First-principles data

We ran PET-OMat-S (machine-learned potential) on Ga3 Ru1 (P42/mnm) and found that its volume is 18 Å^3/atom. In the lab, it shows a volume of 17.56 Å³/atom (diffraction).
We ran PET-MAD-S 1.6 (machine-learned potential) on zhangpeishanite (BaFCl) and found that its volume is 23 Å^3/atom. As measured, BaFCl (P4/nmm) has a volume of 23.25 Å³/atom (diffraction).
We ran PBE on Ni1 Pt1 Si2 (Pmn21) and found that its volume is 14 Å^3/atom.
We ran PBEsol on La2Y2Sc3AlO12 (P-4) and found that its volume is 12 Å^3/atom.